First-principles data

Cu3BiS4 (P-43m, no. 215) by DFT-r2SCAN → average volume per atom 20.2 Å³ per atom
TiRuGe (P6_3/mmc, no. 194) by DFT-PBEsol → average volume per atom 14.2 Å³ per atom
Rb2TeO2F4 (C2/m) by SevenNet-0 (machine-learned potential) → average volume per atom 18.2 Å³ per atom
Zn4SeTe3 (I-42m) by DFT-r2SCAN → average volume per atom 27.0 Å³ per atom
NaCd2InSe2S2 (Fmm2, no. 42) by r²SCAN+D4 → average volume per atom 27.4 Å³ per atom
Ba2Cu (C2/m, no. 12) by DFT-r2SCAN → average volume per atom 40.4 Å³ per atom
nickel disilicide (Fm-3m, no. 225) by DFT-PBEsol → average volume per atom 13.0 Å³ per atom [experiment: volume 13.17 Å³/atom (diffraction)]
Ga5AlSb4As2 (P3m1, no. 156) by WC → average volume per atom 27.1 Å³ per atom
RbAgH3 (I4/mmm, no. 139) by DFT-r2SCAN → average volume per atom 15.7 Å³ per atom
Cl3F (Cmc21) by HSE06+D3 → average volume per atom 28.6 Å³ per atom
Si7C (Pm, no. 6) by HSE12s → average volume per atom 17.2 Å³ per atom
CoPt2Cu (Pmmm, no. 47) by DFT-r2SCAN → average volume per atom 13.5 Å³ per atom